Co3AlSi5 (#2), neutral antisite Si on the Co sublattice (next to 1 Al and 7 Si), 36 atoms per supercell, pure elements as reference by GGA-PBEsol => defect formation enthalpy ΔHf 1.42 eV
SrPdIn3Ga (#8) by r²SCAN => cell volume per atom 23.4 Å^3/atom
TbNi2Si2 (I4/mmm) by GGA-PBEsol => lattice parameter a 3.915 angstrom, cell parameter along the c axis 9.436 angstrom, density 7.634 g cm⁻³, average nearest-neighbor distance 2.426 angstrom, minimum interatomic distance 2.278 angstrom; vs measured: a = 3.952, c = 9.542 Å (diffraction)
In3Al2N3P2 (#8) by HSE => calculated largest spacing between adjacent energy levels near the Fermi level 0.464 eV, calculated highest occupied to lowest unoccupied eigenvalue gap 0.464 eV